Within r2SCAN, BaRh12B6 (space group R-3m, rhombohedral) is found to have an average volume per atom of 12.8 Å³/atom. NaIrF5 (space group C2/c, monoclinic) was studied in r2SCAN, where its average volume per atom equals 14.7 Å³/atom. MgFeCrO4 (space group Imma, orthorhombic) was studied in r²SCAN+U+rVV10, where its average volume per atom equals 10.5 Å³/atom. Zr2SbP (space group P63/mmc) was studied in r2SCAN, where its average volume per atom equals 21.3 Å³/atom. SrHg5 (space group C2/m, monoclinic) was studied in r2SCAN, where its average volume per atom equals 26.4 Å³/atom. Within r2SCAN, NdCoZn4 (space group P-6m2, hexagonal) is found to have an average volume per atom of 16.6 Å³/atom. Ag2BeSnS4 (space group I-42m) was studied in r²SCAN+rVV10, where its average volume per atom equals 20.8 Å³/atom. Within r2SCAN, MnGaSi (space group P4/nmm) is found to have an average volume per atom of 14.1 Å³/atom. Within r2SCAN, Mg3Zr2O7 (space group Cmcm, orthorhombic) is found to have an average volume per atom of 11.9 Å³/atom. Within r2SCAN, half-Heusler TiPdSn (space group F-43m) is found to have an average volume per atom of 19.6 Å³/atom. Within r²SCAN+rVV10, GaSiO3 (space group P-31m, trigonal) is found to have an average volume per atom of 11.3 Å³/atom. Within r2SCAN, orthorhombic erbium manganite is found to have an average volume per atom of 11.0 Å³/atom. In the lab, ErMnO3 (P63cm) shows a volume of 12.32 Å³/atom (293 K, diffraction). Rb2KAlO3 (space group C2/m, monoclinic) was studied in r²SCAN+rVV10, where its average volume per atom equals 18.3 Å³/atom. Within r2SCAN, MgScAlO4 (space group R3m, rhombohedral) is found to have an average volume per atom of 10.8 Å³/atom. Fe (iron) (space group I-43m, cubic) was studied in r2SCAN, where its average volume per atom equals 12.1 Å³/atom. When Fe (Im-3m) is measured, the volume is 11.77 Å³/atom (300 K, diffraction). Cr2VTe4 (space group C2/m) was studied in r²SCAN+rVV10, where its average volume per atom equals 24.5 Å³/atom. SrV3O9 (space group C2221, orthorhombic) was studied in r²SCAN+U, where its average volume per atom equals 17.0 Å³/atom. MnMoO4 (space group C2/c) was studied in r²SCAN+U, where its average volume per atom equals 14.3 Å³/atom. Experiment gives MnMoO4 (C2/m) a volume of 14.23 Å³/atom (diffraction). Within r2SCAN, Ag2GaBSe4 (space group I-4, tetragonal) is found to have an average volume per atom of 22.0 Å³/atom. Mn5Co3 (space group P4/mmm) was studied in r2SCAN, where its average volume per atom equals 12.2 Å³/atom. Zr4NbTe4 (space group I4/m, tetragonal) was studied in r²SCAN+rVV10, where its average volume per atom equals 24.5 Å³/atom. BaBi2O4 (space group C2/m) was studied in r2SCAN, where its average volume per atom equals 21.5 Å³/atom. Na3GdCl6 (space group R-3, rhombohedral) was studied in r²SCAN+rVV10, where its average volume per atom equals 26.2 Å³/atom. Within r2SCAN, TiTa4 (space group C2/m) is found to have an average volume per atom of 17.9 Å³/atom. Within r2SCAN, Mg2Ti5C3 (space group R-3m) is found to have an average volume per atom of 14.4 Å³/atom. Within r2SCAN, ZnTi6N4 (space group Cmcm, orthorhombic) is found to have an average volume per atom of 11.2 Å³/atom. SrLa2Y2O7 (space group P42/mnm, tetragonal) was studied in HSE06, where its average volume per atom equals 16.0 Å³/atom. Within r2SCAN, PdSe2 (palladium diselenide) (space group C2/c, monoclinic) is found to have an average volume per atom of 21.0 Å³/atom. In the lab, PdSe2 (Pbca) shows a volume of 21.20 Å³/atom (diffraction). Within r²SCAN+rVV10, Bi4O7 (space group P-1, triclinic) is found to have an average volume per atom of 15.4 Å³/atom. Experiment gives Bi4O7 (P-1) a volume of 15.47 Å³/atom (diffraction). MgGa2GeN4 (space group I-42m, tetragonal) was studied in r2SCAN, where its average volume per atom equals 11.5 Å³/atom. Within r2SCAN, MgGaAlTe4 (space group I-4, tetragonal) is found to have an average volume per atom of 32.8 Å³/atom. LaRuSn2 (space group Cmcm) was studied in r2SCAN, where its average volume per atom equals 23.6 Å³/atom.